Calculated properties

Compound, Space group, System, Method, Result, experiment
wurtzite InP, P63mc, "(11-20) surface, 4.2 Å film", HSE06@PBE, computed smallest direct gap 2.703 eV, "InP (P63mc): band gap 1.42 eV (nanostructure, 300 K, photoluminescence)"
2H-NbS2, -, -, PBE+D3(BJ), lattice constant a 3.303 Å; lattice constant c 11.88 Å; density 4.646 g/cm³; mean distance to the nearest neighbour 2.465 Å; mean spacing of the layers 5.940 Å, "a = 3.31, c = 11.89 Å (2H, diffraction), density 4.41 g/cm³ (hexagonal)"
magnesium cadmium zinc oxide Mg2CdZn3O6, P31m, -, MACE-MPA-0 (machine-learned potential), shear modulus (Hill average) 34.58 GPa; Young's modulus (Hill average) 94.08 GPa; highest zone-centre vibration of the computed cell 541.5 cm⁻¹; energy of mixing from CdZnO2 and MgZnO2 in the P3m1 structure -7.128 meV/atom; Poisson's ratio (Hill average) 0.360; longitudinal speed of sound in a polycrystal 5.719 km/s, -
scandium gallium aluminum nitride ScGaAl2N4, P-42m, -, PBEsol, lattice constant a 4.509 Å; lattice constant c 4.562 Å; density 4.023 g/cm³; mean distance to the nearest neighbour 1.937 Å; mean distance from Ga to its 4 nearest neighbours 1.974 Å, -
zinc blende AlP, -, -, GW (G₀W₀@PBE), computed band gap 2.24 eV, "band gap 2.45 eV (300 K, indirect)"
cobalt indium antimonide Co2InSb, C2/m, "(100) face, 18.1 Å thin film", PBEsol, work function 4.38 eV, -
Hf4CN, Cmmm, -, PBEsol, elastic Debye temperature 378.0 K, -
SnGe, R-3m, "(11-20) surface, 6.6 Å film, hydrogen-capped", PET-OMAD-S (machine-learned potential), surface energy relative to the bulk and H2 molecules 0.297 J/m², -